{"formula": "CaGa2SiN4", "sg": "I-42m, No. 121", "case": "at a pressure of 12 GPa", "xc": "AM05", "average high-frequency dielectric constant": 5.799, "static refractive index n(0) averaged over directions": 2.408, "birefringence (ne − no)": -0.074}
{"formula": "Zn2SiO4-III", "sg": "Pnma, No. 62", "case": "[001], [010] shear strain component = +3%", "xc": "PET-OMat-S+D3(BJ) (machine-learned potential)", "remark": "without LO-TO splitting", "top zone-centre optical mode [cm^-1]": 992}
{"formula": "VPt2", "sg": "I4/mmm, No. 139", "xc": "RPA@r2SCAN", "enthalpy of formation [eV atom⁻¹]": -0.5, "expt.": "VPt2 (Immm): formation enthalpy = -111.6 kJ/mol (direct synthesis calorimetry at 1473 K)"}
{"formula": "RuNi2Ge4", "sg": "R-3m", "xc": "BEEF-vdW", "calculated bandgap energy [eV]": 0.0}
{"formula": "TiPtPd2", "sg": "P4/mmm", "case": "on the lattice of HfPtPd2", "xc": "GGA-PBEsol", "phonon-induced electrical resistivity parallel to the basal plane at 300 K [uOhm cm]": 15.23, "phonon-limited resistivity along the c axis at 300 K [uOhm cm]": 14.96, "electron-phonon mass enhancement parameter λ": 0.079, "electron MFP at 300 K [nm]": 39.74}
{"formula": "Sc2RuP", "sg": "Amm2", "xc": "BEEF-vdW", "enthalpy of formation [eV atom⁻¹]": -0.9}
{"formula": "Rb3Tl2InO6", "sg": "C2/m", "xc": "LDA", "remark": "doubtful", "mh* (harmonic average over directions) [m_e]": 1.579}
{"formula": "Co2HfSi2", "sg": "I4/mmm, No. 139", "xc": "PBEsol+DMFT", "largest screened d-shell local moment in the paramagnetic phase [μ_B]": 0.131, "maximum equal-time d-shell moment [μ_B]": 1.347, "m*/m_band": 1.229}
{"formula": "Na3LuCl6", "sg": "R3, No. 146", "xc": "r²SCAN", "remark": "without LO-TO splitting", "top zone-centre optical mode [cm^-1]": 271}
{"formula": "RbCdCl2Br", "sg": "P4/mmm, No. 123", "xc": "LDA", "volume [Å3/atom]": 28}
{"formula": "Cd2SrWO6", "sg": "C2/m", "xc": "HSE", "calculated direct band gap [eV]": 3.456}
{"formula": "Ca2ZnO2Br2", "sg": "C2/m, No. 12", "xc": "GGA-PBEsol", "polycrystalline shear wave velocity [km/s]": 1.987, "θD^el [K]": 249.3}
{"formula": "Ru2TiMoSi4", "sg": "Pm, No. 6", "xc": "GGA-PBEsol", "compression modulus [GPa]": 207}
{"formula": "LiBS2", "sg": "I-42d, No. 122", "xc": "rev-vdW-DF2", "enthalpy of formation [eV atom⁻¹]": -0.9}
{"formula": "Al2Te5", "sg": "I4/m, No. 87", "xc": "LDA", "average high-frequency dielectric constant": 14.53, "static refractive index n(0) averaged over directions": 3.812}
{"formula": "Li3AuCl4", "sg": "R3m", "xc": "GGA-PBEsol", "volume [Å3/atom]": 21}